First-principles data

| Crystal | Symmetry | Case | Functional | Remark | Result | measured |
|---|---|---|---|---|---|---|
| Si2CGe | R3m | +1.6% biaxial strain in the (0001) plane, other dimensions held | DFT-PBEsol | - | calculated band gap Eg 0.00 eV | - |
| erniggliite (Tl2As2SnS6) | - | +1.5% strain along the [0001] axis, no transverse cell relaxation | HSE06@PBE | - | calculated band gap Eg 1.70 eV | unstrained Tl2As2SnS6 (P-3): band gap 1.68 eV (powder, diffuse reflectance) |
| In2GaYTe6 | P-6m2 | - | MACE-MPA-0 (machine-learned potential) | without LO-TO splitting | highest optical phonon frequency at Γ 241 cm⁻¹ | - |
| Y3Sc2In3N8 | Cm | - | r2SCAN+rVV10 | - | E_form -1.34 eV/atom | - |
| Na5InS4 | P2_1/m | biaxial ε∥ = +1.5%, (010) plane | WC | - | calculated direct band gap 2.064 eV | - |
| ordered HfGa0.5Al0.5 | Cmmm | biaxial ε∥ = +1%, (010) plane | DFT-PBE | - | lattice constant a 6.069 angstrom; length of lattice vector b 8.135 angstrom; unit-cell edge length c 3.044 angstrom; D_calc 10.03 g/cm3; mean NN distance 2.959 angstrom; minimum distance from Ga to its nearest neighbors 2.959 angstrom | - |
| LaYAl2O6 | I-42m | +3% biaxial strain in the (001) plane | HSE06@PBE | - | calculated band gap Eg 5.61 eV | - |
| D03 triiron silicide | - | - | r2SCAN+rVV10 | - | density of states within about 0.2 eV of the Fermi energy 0.677 states/eV per atom; average Fermi velocity 4.146 10⁵ m/s; spin polarization near the Fermi level -29.19 %; largest on-site spin moment 2.572 μB | ordered moment 1.2 μB (for Fe) |
| ZrTe2 | P-3m1 | on the lattice of RhTe2 | PBE+D3(BJ) | - | lowest q = 0 optical phonon frequency ν_opt (minus sign if imaginary) 145.8 cm⁻¹ | - |
| Si5CGe4 | Imm2 | +1.5% biaxial strain in the (001) plane, other dimensions held | GFN1-xTB (tight binding) | - | lowest q = 0 optical phonon frequency ν_opt (minus sign if imaginary) -133.4 cm⁻¹ | - |
| AlB5N5P | P3m1 | - | GFN1-xTB (tight binding) | - | calculated band gap Eg 0.00 eV | - |
| NiZnTi2O6 | R3 | -3% uniaxial strain along [1-100], other dimensions held | WC | - | largest on-site spin moment 1.501 μB | - |
| BaPbZr2O6 | I4mm | biaxial ε∥ = -1.6%, (001) plane | PET-OMAD-S (machine-learned potential) | - | volume per atom 14.3 Å3/atom | - |
| cuprous aluminum tetrachloride | P2/m | [100] axis strained uniaxially by +1.2% | PBE+D3(BJ) | - | calculated direct band gap 1.872 eV | unstrained CuAlCl4 (P-42c): optical gap 4.3 eV (powder, diffuse reflectance edge) |
| Pb2ZrSnO6 | Cm | - | mBJ | - | effective mass of electrons 0.47 m0 | - |
| VSSe | - | sheet, on the lattice of MoSSe | DFT-PBEsol | - | workfunction 5.70 eV | - |